Computed values

Formula, Space group, Case, Theory, Remark, net magnetization [Bohr magnetons per atom], expt.
MnFeZn4, No. 123, "uniaxial [100] strain of +1.6%, laterally clamped", PBEsol, -, 0.81, -
InTiAl2Sb4, No. 82, -, LDA, -, 0.12, -
MnPd5, Cmmm, -, PBEsol, -, 0.81, -
L12 Ni3Mn, No. 221, at the lattice parameters of Ni3Pd, r2SCAN, -, 1.40, "unstrained Ni3Mn (Cu3Au type, Pm-3m): saturation moment per atom 1.1 μB (0 K, ordered)"
KErS2, No. 166, -, PBEsol, not the ground state, 0.75, -
Ti3Zn2Cd, No. 65, -, PBEsol, -, 0.21, -
CdI2-type VTe2, -, -, LDA, -, 0.28, -
PtNi2Ga, P4/mmm, -, optB88-vdW, -, 0.17, -
YCuMnGe2, No. 119, under uniaxial strain of +0.75% in the [110] direction, r2SCAN, -, 0.74, -
Ni4N, Pm-3m, +2.4% biaxial strain in the (001) plane, SCAN, "doubtful: the cells may be in different spin or electronic states, so their differences needn't come from the stated change", 0.29, -
Rb2V2Br5Cl, No. 38, -, WC, not the ground state, 0.60, -
CuInGa4O8, No. 216, -, PBEsol, -, 0.01, -
Mn2OsSi, No. 47, "+2.4% biaxial strain parallel to (100), zero out-of-plane strain", LDA, doubtful, 0.51, -
MgGdPtGe2, No. 119, -, r2SCAN, -, 1.41, -
CrFePd8Au2, Fmmm, -, PBEsol, not the ground state, 0.56, -
NiAgC4N4, No. 63, -, mTASK, -, 0.10, -
CoNiIr4, P4/mmm, -, r2SCAN, -, 0.24, -
tetrataenite (NiFe), -, -, HISS, doubtful: the cell isn't fully relaxed, 2.10, "NiFe (alloy, Fm-3m): saturation moment per atom 1.64 μB (magnetic induction)"
Eu2Cu2SiGe, No. 187, at the lattice parameters of Ca2Cu2SiGe, HISS, doubtful: it relaxed to a cell whose proportions differ from the given one's by over 8%, 2.31, -
FeCoNi2, No. 123, -, HSE06, -, 1.59, -
CoCu7, Fmmm, -, r2SCAN, -, 0.00, -
Fe6Co2NiSi3, No. 44, -, optB88-vdW, -, 1.23, -
Hf8CoRhZn2, No. 139, -, GAM, -, 0.06, -
CoNi3Cu2, No. 10, -, MS-B86bl, -, 0.58, -
CaMn2Si2N, I4/mmm, -, HSE06, not the ground state, 1.05, -
Ba2LaFeO6, No. 225, at the lattice parameters of Ba2ScFeO6, HSE06, -, 0.30, -
Co4Ni2Al3In3, I4/mmm, -, BLYP, -, 0.14, -
D019 Mn3Ge, -, +0.8% (0001) biaxial strain, r2SCAN, -, 2.64, "unstrained Mn3Ge (D0_22, I4/mmm): saturation moment per atom 0.23 μB (298 K, composition Mn3.4Ge)"
defect chalcopyrite MnGa2S4, -, +1.5% (001) biaxial strain, r2SCAN, -, 0.71, -
PtPO2F6, No. 65, -, PBEsol+SOC, -, 0.08, -
In3TiAl2Sb6, No. 25, -, PBEsol, -, 0.08, -
Ni5Al, No. 65, under uniaxial strain of -4.5% in the [001] direction, PBEsol+SOC, -, 0.20, -